Computed values

| formula | space group | system | functional | remark | result | lab value |
|---|---|---|---|---|---|---|
| Bi2La8SbAs3Te2 | P-1, no. 2 | - | PET-OMat-S (machine-learned potential) | - | shear modulus (Hill average) 29.32 GPa; Young's modulus (Hill average) 74.84 GPa; highest zone-centre vibration of the computed cell 151.7 cm⁻¹; energy of mixing from La4BiAs2Te and La4BiSb2Te in the P-1 structure 16.01 meV/atom; Poisson's ratio (Hill average) 0.276; longitudinal speed of sound in a polycrystal 3.776 km/s | - |
| Al2CuNi3 | P4/mmm, no. 123 | neutral V_Ni center (next to 8 Al and 6 Ni), pure-element reservoirs, 24-atom supercell | DFT-PBEsol | - | formation energy 1.35 eV | - |
| TiZrHfN3 | P-6m2, no. 187 | Ta_Hf center (site 1 of 2), 1 out of 8 | BEEF-vdW | - | density of states within about 0.4 eV of the Fermi level 0.324 states/eV per atom | - |
| Cs2LiRhCl6 | P-3m1 | - | hybrid DFT (HSE06) | - | computed widest gap near the Fermi level 3.571 eV; computed gap between filled and empty levels 3.571 eV | - |
| Pd2TiSc | P4/mmm, no. 123 | neutral V_Pd center, 32-atom host supercell | DFT (r2SCAN) | - | mean outward shift of the defect site's first shell of neighbours -0.022 Å; largest shift of a host atom 0.152 Å | - |
| Al3NiRh2TiHf2 | Amm2, no. 38 | neutral V_Rh center, pure-element reservoirs, 27-atom supercell | hybrid DFT (HSE06) | doubtful: it includes the strain energy of another functional's geometry | formation energy 3.62 eV | - |
| BaMg6Al2 | P4/mmm | Au substituting for Mg (14-fold site), 2.08% Au | DFT-PBEsol | - | density of states within about 0.4 eV of the Fermi level 0.450 states/eV per atom | - |
| PdPtSn | P31m | neutral Pt-on-Sn antisite (next to 6 Pd and 3 Pt), 27-atom cell, from the pure elements | DFT (r2SCAN) | - | formation energy 1.87 eV | - |
| (100) GaMg2Ca3 surface | Cmmm, no. 65 | 8.0 Å thick layer | hybrid DFT (HSE06) | - | work function 3.17 eV | - |
| AlGaAs2 | Pm, no. 6 | - | evGW0@r²SCAN | - | computed widest gap near the Fermi level 1.823 eV; computed gap between filled and empty levels 1.823 eV | - |
| Zn3MgS2Te2 | Pm, no. 6 | P_S center (next to 1 Mg and 3 Zn), 1 out of 8 | hybrid DFT (HSE06) | - | substitution energy 2.32 eV | - |
| thortveitite-type Sc2Ge2O7 | - | Cu_Ge center, 25% Cu-doped | DFT-PBEsol | - | computed widest gap near the Fermi level 3.338 eV; computed gap between filled and empty levels 0.328 eV | - |
| ScS | P6_3/mmc, no. 194 | - | DFT (r2SCAN) | - | computed band gap 0.00 eV | ScS (Fm-3m): band gap = 0 eV (metallic, no gap) |
| (010) Nb3Ti2N5 surface | C2/m, no. 12 | 8.6 Å thick layer | HSEsol | - | density of states within about 0.2 eV of the Fermi level 0.279 states/eV per atom | - |
| Mo4Se3Te5 | Pm, no. 6 | Al_Mo center (site 4 of 4), 12.5% Al-doped | DFT (r2SCAN) | doubtful: the moment doesn't fit the electron count, so bands are partly filled on this k-mesh | computed gap between filled and empty levels 0.000 eV | - |
| GaZnIr2 | P4/mmm, no. 123 | neutral Ir_Zn center, 32-atom host supercell | r²SCAN+SOC | - | density of states within about 0.4 eV of the Fermi level 0.319 states/eV per atom | - |
| NiAs-type AlAs | P63/mmc | Hg substituting for Al, 1 in 18 | DFT (r2SCAN) | - | density of states within about 0.4 eV of the Fermi level 0.193 states/eV per atom | - |
| Sn4TiS2Se8 | P3m1, no. 156 | neutral S_Se center (site 2 of 8), pure-element reservoirs, 60-atom supercell | rVV10 | doubtful: the cells may differ in a second way, such as a distortion that only some of them made, so their differences needn't come from the stated change | formation energy -0.36 eV | - |
| AuRu4Sc5 | P4/mmm, no. 123 | - | DFT (LDA) | - | computed band gap 0.00 eV | - |
| IrRuO4 | Cmmm, no. 65 | Cl_O center (next to 2 Ir and 1 Ru), 1 out of 16 | DFT (r2SCAN) | - | substitution energy 2.84 eV | - |
| Ag11AuAlSn3 | P4/mmm | - | HISS | doubtful | density of states within about 0.4 eV of the Fermi level 0.223 states/eV per atom | - |
| PtIr3Ge4 | Pm, no. 6 | neutral Ge_i center, 32-atom host supercell | HSE12s | - | density of states within about 0.4 eV of the Fermi level 0.130 states/eV per atom | - |
| Pd6TiSc | P4/mmm, no. 123 | neutral Pd_Ti center, 32-atom host supercell | DFT-PBEsol | doubtful | density of states within about 0.4 eV of the Fermi level 0.768 states/eV per atom | - |
| Ir6CrV | P-6m2, no. 187 | Pd_Ir center (site 2 of 2), 1 out of 18 | vdW-DF-C09 | - | density of states within about 0.4 eV of the Fermi level 0.692 states/eV per atom | - |
| Ge2As2Te5 | P-3m1, no. 164 | W_As center, 1 out of 8 | DFT (LDA) | doubtful: it includes the strain energy of another functional's geometry | substitution energy 1.59 eV | - |
| Pt5Ti | - | (100) slab, about 10 Å thick, with cobalt in place of the outermost platinum | DFT-PBEsol | doubtful | mean distance to the nearest neighbour 2.547 Å; height between the outermost atoms 7.448 Å; distance from a replaced site to the nearest atom of the rest of the film 2.488 Å | - |
| Hg2GeTe4 | Fmm2 | - | hybrid DFT (HSE06) | - | lattice constant c 11.69 Å; density 6.627 g/cm³; mean distance to the nearest neighbour 2.667 Å; mean distance from Hg to its 4 nearest neighbours 2.843 Å | - |
| PtAg3 | Pm-3m | Cd substituting for Ag, 1 in 24 | PET-MAD-S 1.6 (machine-learned potential) | - | substitution energy -0.77 eV | - |
| InAlSe2 | R3m | (11-20) surface, 5.6 Å film | HISS | - | electron affinity 3.92 eV | - |
| (110) MgC2 surface | P4_2/mnm, no. 136 | 8.3 Å thick layer | MGGAC | - | ionization potential 6.81 eV | - |
| (010) Ga5P2Sb3 surface | Imm2, no. 44 | 10.3 Å thick layer | r²SCAN+D3(BJ)-ATM | - | surface energy 0.67 J/m2 | - |
| In2AgAu2 | Pmmn, no. 59 | neutral In_i center, 30-atom host supercell | DFT (r2SCAN) | - | density of states within about 0.4 eV of the Fermi level 0.309 states/eV per atom | - |